Computed values

compound  space group  case  theory  result  measured
RuPbGeTaO₆  F-43m  -  PBE  total magnetic moment per atom 0.10 μB per atom  -
Li2CoCl4  Cmmm  +1.6% uniaxial strain along [100]  r²SCAN  maximum atom-resolved spin moment 2.564 Bohr magnetons; total energy per atom referenced to zero strain 0.480 meV/atom; σ (uniaxial, tension positive) 0.627 GPa  unstrained Li2CoCl4 (low temperature orthorhombic, Cmmm): ordered moment 2.19 μB (for Co, 3.5 K, neutron powder diffraction)